compound; symmetry; case; method; result; expt.
CoFe; Cmmm; -; PBEsol; formation energy 0.01 eV per atom; -
LaAu2; -; slab cut parallel to the (110) plane, with a thickness of about 8 Å; r2SCAN; density of electronic states g(E) within roughly 0.2 eV on either side of the Fermi level 0.713 states/eV per atom; -
(110) chalcopyrite ZnGeP2 surface; I-42d; film 7.7 angstroms in thickness; GLLB-SC; calculated energy gap 1.33 eV; bulk ZnGeP2 (I-42d): band gap 2.0 eV (single crystal, absorption edge and electroreflectance)
B6N3AsP2; P31m; -; PBE; mean atomic volume 9.2 Å³ per atom; -